| Compound | Symmetry | Case | Theory | Remark | Result | experiment |
|---|---|---|---|---|---|---|
| Pt3Cd3In2 | Pmm2 | -0.5% axial strain in the [010] direction | PBE | - | calculated band gap 0.00 eV | - |
| MgSn3O4 | Cm | +2.4% uniaxial strain along [001] | PBE+D3(BJ) | doubtful | lattice constant a 5.176 Å | - |
| CsPbBr2I | P4/mmm | +1.6% (100) biaxial strain, out-of-plane dimension fixed | PET-OMat-S (machine-learned potential) | without LO-TO splitting | top optical phonon 62 cm⁻¹ | - |
| K2Te3 | Pnma | +0.75% (001) biaxial strain | PBE | - | volume 39.7 Å³ per atom | unstrained K2Te3 (Pnma): volume = 38.32 Å³/atom (diffraction) |
| Pb3SSe2 | Immm | - | PBEsol | - | bulk modulus 56 GPa | - |
| HfPt7Si8 | Pm | - | MACE-MPA-0 (machine-learned potential) | - | lowest optical phonon at the zone centre (negative if imaginary) 31.83 cm⁻¹ | - |
| alpha′-Ag3In | Pm-3m | - | rSCAN | - | density of states within about 0.2 eV of the Fermi level 0.286 states/eV per atom; mean Fermi velocity 13.02 10⁵ m/s | - |
| ZrSi2O6 | C222 | +1.2% biaxial strain in the (001) plane | SevenNet-0 (machine-learned potential) | - | energy relative to the unstrained cell 1.548 meV/atom; mean in-plane stress, positive in tension 1.198 GPa | - |
| In3GaTe2Se2 | C2 | +2.25% (010) biaxial strain | PBEsol | - | energy relative to the unstrained cell 4.930 meV/atom; mean in-plane stress, positive in tension 1.246 GPa | - |
| Ga4AlAsPSb3 | Cm | +3% axial strain in the [001] direction | PBE | - | energy relative to the unstrained cell 7.240 meV/atom; uniaxial stress, positive in tension 2.864 GPa | - |
| MoTe2 | - | sheet | PBE | - | calculated smallest direct gap 1.082 eV | - |
| SrCuN | P6_3/mmc | - | r2SCAN | - | bulk modulus 95 GPa | - |
| Li | Fm-3m | - | PBEsol | - | volume 20.0 Å³ per atom | volume = 21.35 Å³/atom (diffraction) |
| YInN2 | P4/mmm | - | LDA | doubtful | density of states within about 0.2 eV of the Fermi level 0.024 states/eV per atom | - |
| NaLuS2 | R-3m | under +1.2% shear between [1-100] and [11-20] | HSE06@PBE | - | calculated smallest direct gap 4.386 eV | - |
| Zr2SSe3 | - | sheet, on the lattice of Mo2SSe3 | HSE03 | - | calculated band gap 0.00 eV | - |
| ScHfH4 | R-3m | - | PET-MAD-S 1.6 (machine-learned potential) | - | energy of formation -0.62 eV per atom | - |
| Lu2LaAlO6 | I4/m | - | MACE-MPA-0 (machine-learned potential) | - | energy of formation -3.09 eV per atom | - |
| B1 MgS | - | - | AM05 | - | Poisson's ratio (Hill average) 0.215; longitudinal speed of sound in a polycrystal 7.465 km/s; transverse speed of sound in a polycrystal 4.500 km/s; elastic Debye temperature 571.3 K | - |
| BaHf2O5 | C2/m | - | PBE | - | energy of formation -3.44 eV per atom | - |
| HfSiO4 | Cmmm | - | GW (G₀W₀@PBE) | - | calculated band gap 3.85 eV | HfSiO4 (amorphous): band gap = 6.0 eV |
| Co2Pd2Mn | R3m | - | PET-OMat-S (machine-learned potential) | - | energy of formation 0.05 eV per atom | - |
| HfZrS4 | P3m1 | - | r2SCAN+rVV10 | - | energy of formation -1.87 eV per atom | - |
| rocksalt VN | Fm-3m | - | MS2 | - | volume 8.6 Å³ per atom | volume = 8.82 Å³/atom (293 K, diffraction) |
| CrZn3Fe8O16 | C222 | - | PBE+U | - | energy of formation -1.74 eV per atom | - |
| stishovite (SiO2) | P42/mnm | - | PBE | - | lattice constant a 4.234 Å; lattice constant c 2.693 Å; density 4.133 g/cm³; mean distance to the nearest neighbour 1.775 Å; shortest distance from O to its first shell of neighbours 1.775 Å; longest distance from O to its first shell of neighbours 1.837 Å | a = 4.18, c = 2.66 Å (stishovite, 298 K), density = 4.287 g/cm³ (stishovite, calculated from cell) |
| Pt2Pd4GeSi2 | Amm2 | +0.8% axial strain in the [001] direction | PBE | - | volume 15.1 Å³ per atom | - |
| InGaZnO4 | R3m | -2% (0001) biaxial strain | PET-OMAD-S (machine-learned potential) | - | energy relative to the unstrained cell 8.359 meV/atom; mean in-plane stress, positive in tension -5.851 GPa | - |
| Ni3Sb2PCl | C2 | -3% axial strain in the [001] direction | PBEsol | - | longest distance from Ni to its first shell of neighbours 2.322 Å; mean transverse strain 1.107 % | - |
| elpasolite Cs2AgInCl6 | - | - | PBE0@PBE | - | calculated smallest direct gap 3.160 eV | - |
| MgZnO2 | R3m | -1.5% (0001) biaxial strain | PBE | - | lowest optical phonon at the zone centre (negative if imaginary) 113.1 cm⁻¹; mean electronic relative permittivity 3.789; long-wavelength refractive index (mean over directions) 1.947 | - |
| Cd5Sn | R32 | - | PBE | - | density 7.799 g/cm³; mean distance to the nearest neighbour 3.136 Å; lattice constant a 5.465 Å; lattice constant c 16.82 Å; mean distance from the Cd site to its 12 nearest neighbours 3.248 Å | - |